- cubic BaCaTi₂O₆ [Fm3̄m]: MACE-MPA-0+D3(BJ) (machine-learned potential) enthalpy of formation -3.30 eV/atom
- rhombohedral Ca₂SeTe [R3m]: AM05 enthalpy of formation -1.52 eV/atom
- monoclinic CaBeS₄ [P2₁/c]: PET-MAD-S 1.6 (machine-learned potential) enthalpy of formation -0.96 eV/atom
- monoclinic MoNi₃Ge₂Si₂ [Pm]: PBE enthalpy of formation -0.22 eV/atom
- Sr2HfRuO6 [C2/m]: MS2 (remark: doubtful: it includes the strain energy of another functional's geometry) enthalpy of formation -2.78 eV/atom
- trigonal Pb₅C₄Ge [P3m1]: rev-vdW-DF2 enthalpy of formation 1.30 eV/atom
- hexagonal TaHfC₂ [P6̄m2]: LAK enthalpy of formation -0.70 eV/atom
- rhombohedral BiRuO₃ [R3m]: PBE (remark: doubtful: it includes the strain energy of another functional's geometry) enthalpy of formation -0.82 eV/atom
- trigonal AlB₃N₂As₂ [P3m1]: rev-vdW-DF2 enthalpy of formation 0.20 eV/atom
- cubic PZT 50/50 (Pb₂ZrTiO₆) [Fm3̄m]: r²SCAN (remark: doubtful: it includes the strain energy of another functional's geometry) enthalpy of formation -2.64 eV/atom
- trigonal ZrMoN₂ [P3̄m1]: PW91 (remark: doubtful: it includes the strain energy of another functional's geometry) enthalpy of formation -1.08 eV/atom
- orthorhombic MgCo₅F₁₂ [Cmmm]: PBE+U enthalpy of formation -2.62 eV/atom
- ScAlN2 [P-3m1]: PBEsol (remark: doubtful: it includes the strain energy of another functional's geometry) enthalpy of formation -1.68 eV/atom
- hexagonal PdIrSi [P6̄2m]: LDA enthalpy of formation -0.57 eV/atom
- Cd4S3Te [Cm]: LDA enthalpy of formation -0.56 eV/atom
- SnSiGe2 [P-4m2]: revPBE enthalpy of formation 0.08 eV/atom
- trigonal Li₆CdTl₅ [P3m1]: SevenNet-0 (machine-learned potential) enthalpy of formation -0.21 eV/atom
- orthorhombic LiFeNbO₄ [Imma]: r²SCAN (remark: doubtful: it includes the strain energy of another functional's geometry) enthalpy of formation -2.22 eV/atom
- ZrNb3C4 [R-3m]: PET-MAD-S 1.6 (machine-learned potential) enthalpy of formation -0.79 eV/atom
- monoclinic YGaAl₄N₆ [Cm]: PBEsol enthalpy of formation -1.27 eV/atom
- tetragonal Cu₂ZnSnO₄ [I4̄]: PBE enthalpy of formation -0.84 eV/atom
- Ag5AuSn2 [Amm2]: PBEsol enthalpy of formation -0.06 eV/atom
- copper aluminate spinel: r²SCAN+D3(BJ) enthalpy of formation -2.58 eV/atom; vs measured: formation enthalpy = -1824 kJ/mol (powder, DSC of the reaction with CO)
- rock-salt SnSe [Fm-3m]: rVV10 enthalpy of formation -0.48 eV/atom; vs measured: SnSe (Pnma): formation enthalpy = -21.7 kcal/mol (298 K, hot-zone calorimetry)